Compound  Space group  Case  Functional  Remark  Result  lab value
TlS  I4/mcm  -  DFT (r2SCAN)  -  cell volume per atom 25.0 Å3/atom  -
YSc4AlN6  Cm, No. 8  -  DFT (r2SCAN)  -  crystal density 4.544 g/cm³; average nearest-neighbor distance 2.172 angstrom; a-axis lattice constant 13.90 angstrom; length of lattice vector b 3.204 angstrom; c-axis length 6.402 angstrom; lattice parameter β (conventional cell) 103.2 degrees  -
Ti4Nb4Si5Ge3  Pm, No. 6  +0.75% uniaxial strain along [100]  DFT (PBE)  -  DOS within ~0.4 eV of EF 0.548 states/eV per atom  -
Fe3SO6  R3, No. 146  -  rSCAN  -  DOS within ~0.2 eV of EF 0.518 states/eV per atom; spin polarization around the Fermi energy -89.69 %; maximum spin magnetic moment on a single atom 3.820 μ_B  -
NbMo3S8  P-6m2, No. 187  +3% biaxial strain in the (0001) plane  GFN1-xTB (tight binding)  doubtful: it relaxed to a cell whose proportions differ from the given one's by over 8%  cell volume per atom 18.3 Å3/atom  -
Si2GeO6  C2, No. 5  +0.8% biaxial strain in the (010) plane  DFT (PBEsol)  -  computed energy gap 4.46 eV  -
Ga7AlN8  P3m1  +1% biaxial strain in the (0001) plane  DFT (PBEsol)  -  cell volume per atom 11.4 Å3/atom  -
MnNi2Al  Fm-3m  -1.5% uniaxial strain along [001]  DFT (PBEsol)  -  net magnetic moment μ 1.02 μB per atom  -
PtZnSeTe  P4/mmm, No. 123  -  PET-OMAD-S (machine-learned potential)  -  bulk modulus B 100 GPa  -
InPS2Te2  C2, No. 5  -2% biaxial strain in the (001) plane  PBE+D3(BJ)  -  hole conductivity effective mass (directional harmonic mean) 0.663 m0; strain energy per atom 2.560 meV/atom; ⟨σ∥⟩ (tension positive) -0.707 GPa  -
CdCu3O4  P3m1, No. 156  -  r2SCAN+D3(BJ)-ATM  doubtful  cell volume per atom 12.3 Å3/atom  -
zircon-type LuVO4  I41/amd, No. 141  +4.5% uniaxial strain along [001], other dimensions held  DFT (PBE)  -  lowest zone-centre optic mode frequency (negative when imaginary) 72.69 cm⁻¹  -
CuGaO2  Cmmm, No. 65  started as Cmmm (form 1)  DFT (PBE)  -  maximum spin magnetic moment on a single atom 0.039 μ_B  -
ordered Sn0.125Si0.875  I-42m, No. 121  on the lattice of GeSi7  DFT (PBEsol)  -  average nearest-neighbor distance 2.334 angstrom; average of the 4 shortest interatomic distances from the Sn site 2.514 angstrom  -
cubic CdSe  F-43m, No. 216  -  DFT (PBEsol)  -  cell volume per atom 28.2 Å3/atom  CdSe (P63mc): volume 28.05 Å³/atom (diffraction)
2H-SnS2  P-3m1  -1% uniaxial strain along [1-100]  PBE+D3(BJ)  -  a-axis lattice constant 3.642 angstrom; c-axis length 5.819 angstrom; crystal density 4.514 g/cm³; average nearest-neighbor distance 2.570 angstrom; minimum distance from Sn to its nearest neighbors 2.570 angstrom; longest Sn bond length in the first coordination shell 2.583 angstrom  unstrained SnS2 (berndtite, P-3m1): density 4.5 g/cm³ (synthetic); unstrained SnS2 (hP3, P-3m1): a = 3.64 Å
W4Se7S  Cm  -3% biaxial strain in the (001) plane  PBE0@PBE  -  computed energy gap 1.70 eV  -
ScBiMn2O6  R3, No. 146  -  DFT (PBE)  -  maximum spin magnetic moment on a single atom 4.230 μ_B  -
ordered Ge0.5Sn2.5C  R3m, No. 160  -  PET-MAD-S 1.6 (machine-learned potential)  -  C11 88.78 GPa; C12 45.09 GPa; C13 44.75 GPa; C33 108.8 GPa; C44 -9.48 GPa  -
Ga3AlP2As2  Pmm2, No. 25  +2% uniaxial strain along [001], other dimensions held  PBE+D3  -  computed energy gap 0.91 eV  -
PtPdTe2Se2  Pm, No. 6  at 0.5 GPa  DFT (PBE)  -  cell volume per atom 22.8 Å3/atom  -
AlB3N3As  Pmm2, No. 25  -  r2SCAN+D3(BJ)  -  ΔEf -0.45 eV/atom  -
Al4Sb3P  P-43m  +3% uniaxial strain along [111]  HSE06@PBE  -  computed Eg (direct) 1.422 eV  -
ordered Mg0.5Zn0.5O  R3m, No. 160  -  SevenNet-l3i5 (machine-learned potential)  -  lowest zone-centre optic mode frequency (negative when imaginary) 118.6 cm⁻¹  -